First-principles data

PBE0@PBE gives Al<sub>6</sub>P<sub>4</sub>SbAs (Cm) a computed smallest valence-to-conduction band gap at the same k-point of 2.390 eV.

r2SCAN gives the point defect Sn<sub>Ga</sub> in luzonite-type InGa<sub>3</sub>As<sub>4</sub> (1-in-12 replacement) (remark: doubtful) a ΔE<sub>sub</sub> of 1.47 eV.

LDA gives FePd3 (Pmmm) a net magnetization of 1.01 μB/atom. As measured, FePd3 (Cu3Au type, Pm-3m) has a saturation moment per atom of 1 μB (approximate value).

PBE gives the (100) surface of RuVO4 (Cmmm) (6.5 Å film) (remark: doubtful: it includes the strain energy of another functional's geometry) a surface energy σ of 0.88 J/m2.

PBEsol gives GaAlN<sub>2</sub>(11-20) (P3m1) (6.3 Å thick film) an ionisation energy of 5.91 eV.

PBEsol gives ZnSnTe<sub>3</sub>(11-20) (R3m) (4.2 Å thick film) an ionisation energy of 4.95 eV.

PBE+D4 predicts that the neutral point defect V<sub>Te</sub> in CdTe (32-atom supercell, Te-rich conditions) (remark: doubtful: it includes the strain energy of another functional's geometry) has a formation enthalpy of 2.55 eV.

PET-OMat-S (machine-learned potential) gives Cd<sub>2</sub>SSe(1 0 0) (P4/nmm) (4.0 Å thick film) a surface energy σ of 0.29 J/m2.

r2SCAN gives the point defect B<sub>Si</sub> in hexagonal MoSi<sub>2</sub> (1-in-18 replacement) a ΔE<sub>sub</sub> of 1.26 eV.

mBJ predicts that the point defect Li<sub>Zn</sub> in ZnGeN<sub>2</sub> (R-3m) (1-in-7 replacement) has a computed width of the largest electronic gap close to E<sub>F</sub> of 2.614 eV and a computed energy gap between occupied and unoccupied states of 0.000 eV. Experimentally, undoped ZnGeN2 (Pna21) has a band gap of 3.2 eV (powder, diffuse reflectance at room temperature).

PBE predicts that TiTaGe<sub>2</sub>Si<sub>2</sub> (F222) has a density of states within about 0.4 eV of the Fermi energy of 0.298 states/eV per atom.

LDA gives CsLiAu<sub>2</sub>S<sub>2</sub> (C2/m) (remark: doubtful: it includes the strain energy of another functional's geometry) an E<sub>mix</sub> (ref. CsLi<sub>3</sub>S<sub>2</sub> and CsAu<sub>3</sub>S<sub>2</sub>, both P-3m1) of -69.81 meV/atom.

r2SCAN predicts that the (010) surface of SrCaZn4P4 (C2/m) (4.0 Å film) has a computed band-gap energy of 1.95 eV.

WC predicts that Hf<sub>2</sub>ZrTa<sub>3</sub>N<sub>6</sub> (P3m1) (remark: doubtful: it includes the strain energy of another functional's geometry) has an E<sub>f</sub> of -1.78 eV per atom.

PBEsol predicts that P substituting for N (site 2 of 3) in HfTi3N4 (Pmmm) (25% P) has an a-axis lattice constant of 3.083 Å, a cell parameter along the b axis of 4.675 Å, a lattice constant c of 6.350 Å, an average of the 6 shortest interatomic distances from the doping site of 2.377 Å and a volume change per atom of 15.62 %.

SevenNet-l3i5 (machine-learned potential) gives LiBeIrCu (F-43m) an E<sub>f</sub> of -0.19 eV per atom.

PBE gives the neutral point defect V<sub>Al</sub> (site 2 of 2) in dhcp Al (48-atom simulation cell) a mean outward relaxation of the nearest neighbours around the defect of -0.050 Å and a maximum host-atom displacement of 0.061 Å.

PBEsol gives TaW (Cmm2) an atomic volume of 16.5 Å³/atom.

PET-MAD-S 1.6 (machine-learned potential) gives the (11-20) surface of Li4AuCuSb2 (R3m) (9.0 Å film) a surface energy σ of 0.52 J/m2.

PBEsol gives the point defect Sn<sub>Si</sub> in Si (1-in-54 replacement) an a-axis lattice constant of 5.457 Å, an average of the 4 shortest interatomic distances from the doping site of 2.518 Å and a volume change per atom of 1.089 %.

HSE06 gives BaCdPF(1 0 0) (P4/nmm) (10.9 Å thick film) an ionisation energy of 4.06 eV.

PET-OMAD-S (machine-learned potential) predicts that the neutral point defect V<sub>Bi</sub> in La<sub>2</sub>BiO<sub>2</sub> (I4/mmm) (pure-element reservoirs, 25-atom supercell) has a formation enthalpy of 1.02 eV.

PET-MAD-S 1.6 (machine-learned potential) gives BaZn<sub>2</sub>P<sub>2</sub>(1 0 1) (I4/mmm) (7.6 Å thick film) a surface energy σ of 0.72 J/m2.

PBEsol gives the neutral point defect V<sub>N</sub> (site 2 of 4) in HfZr<sub>5</sub>N<sub>6</sub> (P2/m) (pure-element reservoirs, 24-atom supercell) a formation enthalpy of 3.39 eV.

r²SCAN+D3(BJ) gives an atomically thin sheet of BeCl<sub>2</sub> (P-3m1) (number of layers: 3) an average nearest-neighbour interatomic distance of 2.252 Å and a vertical distance between the top and bottom atoms of 13.97 Å.

r2SCAN predicts that Pd substituting for Au (next to 10 Au and 2 Sn) in Au5Sn (R32) (5% Pd) has an a-axis lattice constant of 5.111 Å, a lattice constant c of 14.63 Å, an average of the 12 shortest interatomic distances from the doping site of 2.932 Å and a volume change per atom of -0.707 %.

PBEsol predicts that Ag<sub>2</sub>In<sub>5</sub> (C2/m) has an atomic volume of 22.2 Å³/atom.

PBE predicts that alpha-Ga<sub>2</sub>O<sub>3</sub>(0001) (4.5 Å thick film) has a surface energy σ of 0.96 J/m2.

HSE06@PBE predicts that NaBiSe<sub>2</sub>(11-20) (R3m) (9.8 Å thick film) has an electron affinity (EA) of 3.63 eV.

PBE+D3(BJ) predicts that W<sub>3</sub>MoS<sub>6</sub>O<sub>2</sub> (Cm) has an E<sub>f</sub> of -1.15 eV per atom.

PBE predicts that the point defect Ge<sub>Ga</sub> in PtGa<sub>2</sub> (I4/mmm) (doped at 1 in 16, biaxially strained by -0.8% in the (001) plane) has a density of states within about 0.4 eV of the Fermi energy of 0.404 states/eV per atom.

PBEsol predicts that θ-CuGa<sub>2</sub> (P4/mmm) has a density of states within about 0.4 eV of the Fermi energy of 0.263 states/eV per atom.